DFT results

Task: estimate the MACE-MPA-0 (machine-learned potential) result for Ge2Bi2SeTe4 (Cm).
Answer: lowest optical phonon frequency at Γ (imaginary shown as negative) -61.45 1/cm

Task: estimate the PET-MAD-S 1.6 (machine-learned potential) result for HfTiN2 (P4/mmm) (on the lattice of HfZrN2).
Answer: bulk elastic modulus 165 GPa

Task: estimate the PET-MAD-S 1.6 (machine-learned potential) result for TiWSi4 (F222).
Answer: lowest optical phonon frequency at Γ (imaginary shown as negative) 180.5 1/cm

Q: What does PBEsol give for tetragonal Al2YLaO6 (#121) ((100) biaxial strain, ε = +3%)?
A: The cell length c is 7.764 angstrom, the calculated density is 5.780 g/cm^3, the average nearest-neighbor distance ⟨dNN⟩ is 2.014 angstrom, the shortest O–X distance (X in the first shell) is 1.897 angstrom, the longest center-to-vertex distance in the O coordination polyhedron is 1.945 angstrom and the strain component in the direction normal to (100) is -1.817 %.

Q: What does PET-OMat-S+D3(BJ) (machine-learned potential) give for orthorhombic AlB3N4 (#44)?
A: The average volume per atom is 10.6 Å^3/atom.

Q: What does HSE06@PBE give for monoclinic AlIn2As3 (#6) (under uniaxial strain of +1.2% in the [100] direction)?
A: The calculated band gap Eg is 0.90 eV.

Q: What does PBE+U give for tetragonal In2Cu9Gd (#127)?
A: The net magnetic moment μ is 0.00 μ_B/atom.

Q: What does r2SCAN give for orthorhombic Sn2Au2CuAg (#63)?
A: The average volume per atom is 19.2 Å^3/atom.

Task: estimate the PBEsol result for tetragonal cobalt niobate (#136).
Answer: formation energy from the elements -2.31 eV per atom

Q: What does vdW-DF-cx give for trigonal NbSSe (#164)?
A: The average volume per atom is 20.2 Å^3/atom.

Task: estimate the r2SCAN result for trigonal ordered ZnSe0.75Te0.25 (#156).
Answer: bulk elastic modulus 60 GPa

Q: What does SevenNet-0 (machine-learned potential) give for orthorhombic SnHfSrBaO6 (#47)?
A: The average volume per atom is 14.4 Å^3/atom.

Q: What does PBE give for orthorhombic BiBa4As (#63) ((100) biaxial strain, ε = +1.5%)?
A: The DOS near EF (about ±0.4 eV) is 0.612 states/eV per atom, the energy difference ΔE with respect to the unstrained lattice is 3.112 meV atom⁻¹ and the average in-plane stress (σxx + σyy)/2 (tensile > 0) is 0.828 GPa.

When W0.5Mo0.5SSe (alloy, P63/mmc) is measured, the optical gap is 1.74 eV (nanostructure, UV-Vis absorbance).
Q: What does PBE0@PBE give for monoclinic ordered W0.5Mo0.5SSe (#8) ([010]–[001] shear strain: +2.4%)?
A: The calculated band gap Eg is 1.85 eV.

Q: What does optB88-vdW give for monoclinic ordered Hf0.25Zr0.75Si (#6)?
A: The DOS near EF (about ±0.2 eV) is 0.255 states/eV per atom.

Task: estimate the PBE result for thortveitite-type indium germanate (under uniaxial strain of +1.6% in the [100] direction).
Answer: hole eff. mass (directional harmonic avg.) 1.061 mₑ, energy difference ΔE with respect to the unstrained lattice 1.196 meV atom⁻¹ and uniaxial tensile stress (negative in compression) 1.947 GPa